Within r2SCAN+rVV10, C11H20N2O4 (P-1) is found to have a 2p orbital population per N atom (occupied states) of 3.3 and an occupied N 2p band centre relative to the VBM of -4.00 eV.

KSbF6 (P42/mcm) was studied in r2SCAN meta-GGA, where its volume equals 17 Å3/atom.

Mg2MoIr5B2 (P4/mbm) was studied in r2SCAN meta-GGA, where its average interband dielectric loss factor ε″ over the 800–2500 nm band equals 27.

Within r2SCAN meta-GGA, intermetallic Ca2Mg5Ag5 (Pmmm) is found to have a spectral reflectance R(λ) at 450 nm of 71 %, a spectral reflectance R(λ) at 550 nm of 76 %, a spectral reflectance R(λ) at 633 nm of 82 % and a spectral reflectance R(λ) at 650 nm of 84 %.

Within r2SCAN meta-GGA, LiSr2Be(B2O5)(BO3) (P2_1/c) is found to have a volume of 11 Å3/atom. Measurements on LiSr2Be(B2O5)(BO3) (P21/c) find a volume of 11.46 Å³/atom (293 K, diffraction).

Within r2SCAN meta-GGA, the cesium strontium plutonium oxide Cs2SrPuO6 (Fm-3m) is found to have a volume of 18 Å3/atom.

C35H27N3O2 (C2) was studied in r2SCAN+rVV10 shifted to the HSE06 gap, where its index of refraction at 18° to the a-axis for a wavelength of 589 nm equals 1.77, its principal index of refraction at λ = 589 nm with vibration direction 59° from c equals 1.84 and its b-axis refractive index at 589 nm equals 1.88.

C13H11N3OS (P-1) was studied in r2SCAN+rVV10 shifted to the HSE06 gap, where its principal index of refraction at λ = 589 nm with vibration direction 28° from c equals 1.68, its index of refraction at 41° to the a-axis for a wavelength of 589 nm equals 1.94 and its principal refractive index at 589 nm (14° from b) equals 2.03.

intermetallic Ni4AuZn5 (P4/mmm) was studied in r2SCAN meta-GGA, where its real part of the dielectric function at 633 nm equals -8.6 and its imaginary permittivity ε″ at 633 nm equals 13.

Within r2SCAN+rVV10, the ytterbium lead phosphide YbPb2P2 (R-3m) is found to have an Im ε_inter at ħω = 3 eV of 14 and an Im ε_inter at ħω = 5 eV of 11.

the magnesium ruthenium oxide MgRu2O6 (P-31m) was studied in r2SCAN meta-GGA, where its linear pressure coefficient of E_g equals -11.1 meV/GPa, its theoretical change in band gap per unit volumetric strain equals 1.37 eV, its theoretical volume deformation potential of the minimum direct band gap equals 1.11 eV, its normalized volume derivative of the magnetic moment, (V/M)(dM/dV) equals 0.23 and its bulk modulus (K) equals 123 GPa.

Within r2SCAN+rVV10, W3MoTe6Se2 (P-6m2) is found to have a linear pressure coefficient of E_g of 28.9 meV/GPa, a theoretical change in band gap per unit volumetric strain of -1.02 eV, a theoretical volume deformation potential of the minimum direct band gap of -1.02 eV and a bulk modulus (K) of 35.3 GPa.

intermetallic WNi2Pt6 (C2/m) was studied in r2SCAN meta-GGA, where its ratio of absorption cross-section to particle volume for a small sphere suspended in water at wavelengths of 400 to 700 nm equals 9.7 μm²/μm³ and its ratio of absorption cross-section to particle volume for a small sphere suspended in water at wavelengths of 700 to 1350 nm equals 2.6 μm²/μm³.

Within r2SCAN+U+rVV10, the silver cadmium manganese bromide Ag2CdMnBr6 (R3) is found to have a m_h (∥ ab) of 2.7 m_0 and an effective mass of holes in the c direction of 2.8 m_0.

Within r2SCAN meta-GGA, Pd3CuAu12 (P4/mmm) is found to have a spectral reflectance R(λ) at 450 nm of 53 %, a spectral reflectance R(λ) at 550 nm of 54 %, a spectral reflectance R(λ) at 633 nm of 61 % and a spectral reflectance R(λ) at 650 nm of 63 %.

intermetallic Mg5Rh4Bi (P4/mmm) was studied in r2SCAN meta-GGA, where its Rh 4d projected DOS at the Fermi level (states/eV per Rh atom) equals 0.55, its Bi 6s projected DOS at the Fermi level (states/eV per Bi atom) equals 0.028 and its Bi 6p projected DOS at the Fermi level (states/eV per Bi atom) equals 0.35.

ScNiSb (P63/mmc) was studied in r2SCAN meta-GGA, where its Im ε_inter at ħω = 0.5 eV equals 32, its Im ε_inter at ħω = 0.75 eV equals 32, its Im ε_inter at ħω = 1 eV equals 20, its Im ε_inter at ħω = 1.25 eV equals 19, its Im ε_inter at ħω = 1.5 eV equals 17 and its Im ε_inter at ħω = 2 eV equals 15.

intermetallic La2IrPdCu (P4/nmm) was studied in r2SCAN meta-GGA, where its Im ε_inter at ħω = 0.5 eV equals 52, its Im ε_inter at ħω = 0.75 eV equals 36, its Im ε_inter at ħω = 1 eV equals 30, its Im ε_inter at ħω = 1.25 eV equals 21, its Im ε_inter at ħω = 1.5 eV equals 25 and its Im ε_inter at ħω = 2 eV equals 21.

Within r2SCAN meta-GGA, the scandium selenide Sc2Se3 (Immm) is found to have a formation energy per atom of -1.9 eV per atom.

Within r2SCAN+U, the barium silver plutonium chloride BaAg2PuCl8 (P-1) is found to have a volume of 30 Å3/atom.

Within r2SCAN meta-GGA, Gd3SbO7 (Cmcm) is found to have a 5p orbital population per Sb atom (occupied states) of 1.1, an occupied Sb 5p band centre relative to the VBM of -4.70 eV, a 2p orbital population per O atom (occupied states) of 4.9 and an occupied O 2p band centre relative to the VBM of -2.18 eV.

Within r2SCAN meta-GGA, rock-salt ScP (remark: metallic, and in good metals electrons carry most of the heat) is found to have an electronic thermal conductivity from the Wiedemann–Franz law at 300 K of 47 W m-1 K-1, a bulk/shear modulus ratio of 1.47, a longitudinal wave velocity of 7.65 km/s, a speed of sound (transverse waves) of 4.57 km/s, a v_m of 5.06 km/s, a T_Debye of 566 K and a minimum lattice contribution to the thermal conductivity of 1.3 W m-1 K-1.

the beryllium boride Be4B (P4/nmm) was studied in r2SCAN meta-GGA, where its resistivity–mean free path product along the worst axis equals 26.2 ×10⁻¹⁶ Ω m².

the potassium mercury fluoride K6HgF8 (R-3) was studied in r2SCAN shifted to the HSE06 gap, where its direct absorption onset at α = 1 μm⁻¹ equals 5.69 eV, its theoretical energy difference ΔE (absorption onset minus band gap) equals 0.33 eV, its direct absorption onset at α = 10 μm⁻¹ equals 6.87 eV, its 589 nm absorption coefficient due to k-conserving transitions equals 0.00 per μm and its maximum theoretical PV efficiency for a 0.5-micrometer-thick absorber (direct absorption only) equals 0.0 %.